[GAM] (010)-oriented zinc tungstate surface (P21/c), 7.0 Å film: EA = 4.89 eV
[GGA-PBEsol] CuGeAsS (R3m), point defect P_As, 12.5% P: density of states N(E) averaged over approximately EF ± 0.4 eV = 0.116 states/eV per atom
[r2SCAN+rVV10] stannous chloride (C2/m): mean atomic volume = 27.0 Å³ per atom [experiment: SnCl2 (Pnma): volume = 26.49 Å³/atom (diffraction)]
[SevenNet-l3i5 (machine-learned potential)] HfTiZr4N2 (C2/m): ΔH_mix relative to HfZr2N (Immm) and TiZr2N (Immm) = 9.676 meV atom⁻¹
[r²SCAN] (110)-oriented Li2MgIn surface (Fm-3m), 9.4 Å film: surface formation energy = 0.69 J/m2
[optB88-vdW] Nb3Ir (Pm-3n), point defect Bi_Nb, 1 in 24: density of states N(E) averaged over approximately EF ± 0.4 eV = 0.765 states/eV per atom
[HSE] HgIn4P4S (R3m), point defect Cd_In (site 2 of 4), 1 in 16: ΔE_sub = 1.43 eV
[GGA-PBEsol] Ge4SeTe3 (Cm), neutral point defect V_Se, 32-atom cell, from the pure elements (remark: doubtful): ΔEf = 2.35 eV
[HSE03] GeCr2VSe6 (R3), neutral point defect H_i, 40-atom cell: total magnetic moment per cell = 29.01 μB
[r2SCAN+D4] BSi2P (I-42d): E_form = -0.22 eV/atom
[PET-OMat-S (machine-learned potential)] La2Au4GaSi3 (P-4m2), neutral La-on-Au antisite (site 1 of 3), 30-atom cell, from the pure elements: ΔEf = 1.53 eV
[r²SCAN] (010)-oriented TaNbMoP3 surface (Amm2), 8.1 Å film (remark: doubtful: the cells may differ in a second way, such as a distortion that only some of them made, so their differences needn't come from the stated change): density of states N(E) averaged over approximately EF ± 0.2 eV = 0.613 states/eV per atom
[HISS] CrB-type ScSi, Na substituting for Sc, 1 in 14: density of states N(E) averaged over approximately EF ± 0.4 eV = 0.356 states/eV per atom
[r²SCAN] BaSrCaLaTe4 (P2/m): average distance between Ba and its 6 nearest neighbours = 3.442 Å, average distance between Sr and its 6 nearest neighbours = 3.356 Å
[GGA-PBEsol] HfW2RuO8 (Cmm2), point defect Cl_O (site 1 of 4), 1 in 16: density of states N(E) averaged over approximately EF ± 0.4 eV = 0.376 states/eV per atom
[DFT-LDA] MgRh2Al (Fm-3m), neutral point defect V_Mg, 32-atom cell, from the pure elements (remark: doubtful: it includes the strain energy of another functional's geometry): ΔEf = 3.34 eV
[HSE] RhPt, slab cut parallel to the (10-11) plane, about 9 Å thick ({533} on the underlying cubic axes): density of states N(E) averaged over approximately EF ± 0.2 eV = 1.000 states/eV per atom
[GGA-PBEsol] (11-20)-oriented CoPtNiAl surface (R3m), 6.7 Å film: magnetization M = 0.50 Bohr magnetons per atom
[GGA-PBEsol] CaPdNi2 (R-3m): density of states N(E) averaged over approximately EF ± 0.4 eV = 0.968 states/eV per atom, spin polarization ratio near the Fermi energy = -25.86 %, maximum spin magnetic moment on a single atom = 0.356 μB
[GGA-PBEsol] Al2PN (Cm), point defect Zn_Al (site 2 of 4), 5.56% Zn: cell parameter a = 6.051 Å, length of lattice vector b = 10.39 Å, unit-cell edge length c = 5.575 Å, mean nearest-neighbor distance dNN of the dopant site = 1.989 Å, lattice volume change on a per-atom basis = -0.048 %
[r2SCAN+D3(BJ)+SOC] (11-20)-oriented IrB3 surface (P-6m2), 7.3 Å film: surface formation energy = 2.42 J/m2
[r²SCAN] Mg7ZnO8 (Cm), S substituting for O (site 3 of 8), 1 in 32: calculated max. energy gap near EF = 3.290 eV, calculated HOMO-LUMO energy gap ΔEHL = 3.290 eV
[MGGAC] CsYIn2Br6 (R3), neutral point defect In_i, 30-atom cell: total magnetic moment per cell = 0.971 μB, maximum spin magnetic moment on a single atom = 0.184 μB
[GGA-PBEsol] (11-20)-oriented YPd2ZnGa2 surface (P-3m1), 4.3 Å film (remark: doubtful): density of states N(E) averaged over approximately EF ± 0.2 eV = 0.523 states/eV per atom